crystal & symmetry & functional & compression modulus [GPa] & measured \\
\hline
hexagonal close-packed Re & - & r²SCAN0 & 425 & bulk modulus 360 GPa (hexagonal close-packed, ultrasonic) \\
LaRu₄P₁₂ & Im3̄ & AM05 & 181 & bulk modulus 172 GPa (powder, high-pressure synchrotron XRD) \\
huntite-type GdFe₃(BO₃)₄ & - & HSEsol & 192 & - \\
spinel Co₃O₄ & - & vdW-DF2 & 180 & bulk modulus 190.5 GPa (polycrystal, 295 K, resonant ultrasound spectroscopy) \\